With MACE-MPA-0 (machine-learned potential), we obtain for Sc<sub>2</sub>TaNbO<sub>8</sub> [P2] an incompressibility of 162 GPa.
With DFT-PBEsol, we obtain for YRh2As2 [P4/nmm] an incompressibility of 158 GPa.
Calculations on Ti<sub>7</sub>Ni<sub>3</sub> [P6<sub>3</sub>mc] with SevenNet-l3i5 (machine-learned potential) yield an incompressibility of 122 GPa.
With DFT (LDA), we obtain for Fe2Ni3Al3 [Amm2] (remark: doubtful) an incompressibility of 196 GPa.
With MACE-MPA-0 (machine-learned potential), we obtain for Y<sub>4</sub>ScCu<sub>5</sub> [P4/mmm] an incompressibility of 73 GPa.
With DFT-PBEsol, we obtain for Cd<sub>6</sub>ZnSe<sub>3</sub>Te<sub>4</sub> [Cm] an incompressibility of 47 GPa.
With MACE-MPA-0 (machine-learned potential), we obtain for Rb2Li2Zn2TeS3 [C2] an incompressibility of 23 GPa.
Calculations on BaZn<sub>2</sub>Sb<sub>2</sub> [P4/nmm] with DFT-PBEsol yield an incompressibility of 51 GPa.
Calculations on ordered Al<sub>0.5</sub>Ga<sub>1.5</sub>Se<sub>3</sub> [Cm] with PET-MAD-S 1.6 (machine-learned potential) yield an incompressibility of 29 GPa.
Calculations on SrMg<sub>2</sub>P<sub>2</sub>O<sub>8</sub> [P-3] with SevenNet-0 (machine-learned potential) yield an incompressibility of 73 GPa.
Measurements on BaTiO3 (R3m) find a bulk modulus of 124 GPa (rhombohedral perovskite, 175 K, high-pressure neutron powder diffraction). With N12, we obtain for rhombohedral barium titanium oxide [R3m] an incompressibility of 110 GPa.
With EAM (force field), we obtain for TaPd8 [I4/mmm] an incompressibility of 169 GPa.